Computed values

* ordered Na2AlScTe1.5Se2.5 (Cm): DFT-PBEsol cell volume per atom 24.0 Å³ per atom
* ordered SbScSe1.5Te1.5 (Cm): r2SCAN+D3(BJ) cell volume per atom 27.9 Å³ per atom
* Nb4NiPt (P4mm): r2SCAN+rVV10 cell volume per atom 16.2 Å³ per atom
* VWMo2Si8 (Cmm2): DFT-r2SCAN cell volume per atom 13.2 Å³ per atom
* PtSiGe (P4/mmm): DFT-PBEsol cell volume per atom 17.0 Å³ per atom
* Ni3P (Cmcm): PET-OMat-S (machine-learned potential) cell volume per atom 11.0 Å³ per atom [measured: Ni3P (I-4): volume 10.98 Å³/atom (diffraction)]
* Ni5CoPdMn (Amm2): PET-OMat-S (machine-learned potential) cell volume per atom 11.7 Å³ per atom
* MnNa2Br2Cl2 (Pmm2): MACE-MPA-0 (machine-learned potential) cell volume per atom 27.7 Å³ per atom
* BaO3 (Aea2): DFT-PBEsol cell volume per atom 16.3 Å³ per atom
* NbTaO5 (Pmc2_1): DFT-PBEsol cell volume per atom 17.3 Å³ per atom
* NbY4N5 (I4): DFT-PBEsol cell volume per atom 13.3 Å³ per atom
* Zr2PtNi (Pmn21): DFT-PBEsol cell volume per atom 17.5 Å³ per atom